{"formula": "MgPd2Cu", "sg": "P4/mmm", "case": "point defect Cu_Pd^0, 32-atom cell", "xc": "HISS", "mean density of states in a window of roughly ±0.4 eV centred on E_F [states/eV per atom]": 0.190}
{"formula": "Ni6SiS2", "sg": "I4mm", "xc": "PBEsol", "formation enthalpy [eV per atom]": -0.5}
{"formula": "LaHfNbN3", "sg": "P21/m", "case": "(100) slab, 5.6 Å film", "xc": "PBEsol", "surface energy σ [J m-2]": 2.1}
{"formula": "TiSnS3Se", "sg": "Cm", "case": "2D form, 1 layer", "xc": "HISS", "remark": "doubtful", "CBM depth below vacuum [eV]": 6.3}
{"formula": "Pd5AgSi", "sg": "P4/mmm", "case": "Au substituting for Pd (12-fold site), 1 in 20", "xc": "HSE06", "mean density of states in a window of roughly ±0.4 eV centred on E_F [states/eV per atom]": 0.267}
{"formula": "2H-YCuO2", "sg": "P63/mmc", "case": "point defect Ir_Cu, 25% Ir", "xc": "PBEsol", "remark": "doubtful: the moment doesn't fit the electron count, so bands are partly filled on this k-mesh", "net spin magnetic moment per cell [μB]": 1.156, "highest spin moment of any atom [μB]": 0.735}
{"formula": "MnBiSe2Br", "sg": "Pnma", "case": "(001) slab, 12.7 Å film", "xc": "r²SCAN+rVV10", "remark": "not the ground state", "CBM depth below vacuum [eV]": 4.0}
{"formula": "HfWSi", "sg": "Pnma", "case": "C substituting for Si, 1 in 8", "xc": "AM05", "remark": "doubtful: it includes the strain energy of another functional's geometry", "ΔE_sub [eV]": 2.3}
{"formula": "Sc3AgIn2", "sg": "P4/mmm", "case": "(110) slab, 7.1 Å film", "xc": "r²SCAN+SOC", "vacuum work function [eV]": 3.9}
{"formula": "RhPdAs", "sg": "P-62m", "case": "(10-10) surface, 5.6 Å film", "xc": "mBEEF", "remark": "doubtful: it includes the strain energy of another functional's geometry", "surface energy σ [J m-2]": 1.4}
{"formula": "scheelite-type SrMoO4", "xc": "r2SCAN", "length of lattice vector a [Å]": 5.419, "lattice constant c [Å]": 11.99, "measured": "a = 5.396, c = 12.025 Å"}
{"formula": "Ta2VO6", "sg": "P-31m", "case": "(11-20) slab, 10.3 Å film", "xc": "PBEsol", "theoretical band gap [eV]": 0.0}
{"formula": "rutile SnO2", "sg": "P42/mnm", "case": "Zn substituting for Sn, 1 in 8", "xc": "mBEEF", "theoretical largest energy gap near the Fermi level [eV]": 1.671, "theoretical electronic gap between occupied and empty levels [eV]": 0.000, "measured": "undoped SnO2 (tetragonal, P42/mnm): band gap = 3.6 eV"}
{"formula": "YRh3Cu2", "sg": "P6/mmm", "case": "neutral Y vacancy, 36-atom cell, from the pure elements", "xc": "SevenNet-l3i5 (machine-learned potential)", "formation energy E_f [eV]": 5.0}
{"formula": "K2NaAlP2", "sg": "Ibam", "xc": "LDA", "theoretical largest energy gap near the Fermi level [eV]": 1.375, "theoretical electronic gap between occupied and empty levels [eV]": 1.375}
{"formula": "Rb2VF2Cl4", "sg": "C2/m", "case": "(110) slab, 16.8 Å film", "xc": "LDA+U", "highest spin moment of any atom [μB]": 1.015}
{"formula": "monoclinic WO3", "sg": "P21/c", "case": "point defect Co_W (site 1 of 2), 1 in 8", "xc": "PBEsol", "length of lattice vector a [Å]": 7.618, "cell parameter along the b axis [Å]": 7.377, "lattice constant c [Å]": 10.51, "average of the 6 shortest interatomic distances from the doping site [Å]": 1.865, "atomic volume change ΔΩ/Ω_0 [%]": -5.393}
{"formula": "Pd12Zn3Bi", "sg": "P4/mmm", "case": "Cu substituting for Zn (site 2 of 2), 1 in 6", "xc": "N12", "remark": "doubtful: it includes the strain energy of another functional's geometry", "ΔE_sub [eV]": 1.1}
{"formula": "delafossite PtCoO2", "case": "point defect Ni_Co, 25% Ni", "xc": "r2SCAN", "spin polarization P close to the Fermi level [%]": 47.24, "net spin magnetic moment per cell [μB]": 1.42, "highest spin moment of any atom [μB]": 1.329}
{"formula": "Nb8Fe", "sg": "Fmmm", "case": "(001) surface, 20.5 Å film", "xc": "HSEsol", "remark": "doubtful: it includes the strain energy of another functional's geometry", "surface energy σ [J m-2]": 2.6}
{"formula": "TaPd2Cu", "sg": "P4/mmm", "case": "(110) slab, 4.0 Å film", "xc": "rev-vdW-DF2", "remark": "doubtful: it includes the strain energy of another functional's geometry", "surface energy σ [J m-2]": 2.2}
{"formula": "IrAg2CuAl4", "sg": "P3m1", "case": "(11-20) slab, 10.5 Å film", "xc": "r2SCAN", "remark": "doubtful: the cells may differ in a second way, such as a distortion that only some of them made, so their differences needn't come from the stated change", "vacuum work function [eV]": 4.6}
{"formula": "Ti2GeO6", "sg": "C2/c", "xc": "SG4", "remark": "doubtful", "m_h* (harmonic average over directions) [m_e]": 6.960}
{"formula": "TiTa3", "sg": "P4/mmm", "case": "point defect V_Ta^0 (next to 8 Ta), 32-atom cell", "xc": "r2SCAN", "mean density of states in a window of roughly ±0.4 eV centred on E_F [states/eV per atom]": 1.361}